La6PdPt3Ge4 [C2] was studied in PBEsol, where its mean atomic volume equals 24.5 Å³/atom. Within HSE06, Ir2YO6 [P-31m] is found to have a mean atomic volume of 12.4 Å³/atom. copper zinc tin selenide (Cu2ZnSnSe4) [Fmm2] was studied in r2SCAN, where its mean atomic volume equals 23.1 Å³/atom. Measurements on Cu2ZnSnSe4 (I-42m) find a volume of 22.93 Å³/atom (diffraction). Within PET-OMAD-S (machine-learned potential), Ca3PClIBr [Pmmm] is found to have a mean atomic volume of 28.6 Å³/atom. Pt3Ag2Cu2 [C2/m] was studied in PET-OMAD-S (machine-learned potential), where its mean atomic volume equals 14.4 Å³/atom. Mg2NiS2O2 [Cmmm] was studied in PET-OMat-S (machine-learned potential), where its mean atomic volume equals 13.8 Å³/atom. Within PET-OMat-S (machine-learned potential), GaAlPAs [P3m1] is found to have a mean atomic volume of 22.2 Å³/atom. CrZn3Ir5 [Imm2] was studied in SevenNet-0 (machine-learned potential), where its mean atomic volume equals 14.0 Å³/atom. Within PBEsol, chalcopyrite ZnGeSb2 [I-42d] is found to have a mean atomic volume of 28.1 Å³/atom. Within r2SCAN, NbNi3 [R-3m] is found to have a mean atomic volume of 12.1 Å³/atom. In experiments on NbNi3 (Pmmn), the volume is 12.32 Å³/atom (diffraction). Within r2SCAN, Zr4Ru3Rh [Amm2] is found to have a mean atomic volume of 17.7 Å³/atom. Within PET-MAD-S 1.6 (machine-learned potential), Mg2Hg2SeTe3 [Pm] is found to have a mean atomic volume of 32.9 Å³/atom. Al2Si2P3Br3 [P31m] was studied in r²SCAN+D3(BJ), where its mean atomic volume equals 26.8 Å³/atom. Within rVV10, WC-type ruthenium monoboride is found to have a mean atomic volume of 10.4 Å³/atom. Within MACE-MPA-0+D3(BJ) (machine-learned potential), Ba2MgBi2 [Cmc21] is found to have a mean atomic volume of 38.9 Å³/atom. Y4Hf2AsP5 [C2/m] was studied in BEEF-vdW, where its mean atomic volume equals 21.2 Å³/atom.